Within r2SCAN, an O-for-N substitution (O$_{\mathrm{N}}$) (site 4 of 4) in ScAl$_{5}$N$_{6}$ in R3 (1 in 12) (remark: doubtful: it includes the strain energy of another functional's geometry) is found to have a substitution energy E$_{sub}$ of 0.2 eV.

Within r2SCAN, a neutral Hf monovacancy (V$_{\mathrm{Hf}}$) in HfZrN$_{2}$ in P$\bar{3}$m1 (32-atom cell) is found to have an average displacement of first-nearest-neighbor atoms away from the defect site of 0.111 Å and a maximum displacement of a host atom from its unrelaxed position of 0.115 Å.

RuPdGeSi in P2$_{1}$ was studied in PET-MAD-S 1.6 (machine-learned potential), where its incompressibility equals 181 GPa.

Within LDA, NiAgIn in P3m1 (remark: doubtful: it includes the strain energy of another functional's geometry) is found to have a formation energy from the elements of 0.0 eV atom⁻¹.

Within PBE, the (100) surface plane of SnSiO$_{4}$ in P$\bar{4}$2$_{1}$m (8.9 Å film) is found to have a computed band gap of 1.8 eV.

Within r2SCAN, Ga$_{2}$NAs in Pmn2$_{1}$ is found to have a density of states within about 0.2 eV of the Fermi energy of 0.022 states/eV per atom.

Within PBEsol, FeSi-type AuBe is found to have a volume of 13 Å³/atom. Measurements on AuBe (P213) find a volume of 12.71 Å³/atom (diffraction).

S substituting for Se (site 3 of 4) in NbMo3Se8 in Pmm2 (1 in 16) was studied in PBE+D3(BJ), where its substitution energy E$_{sub}$ equals -0.4 eV.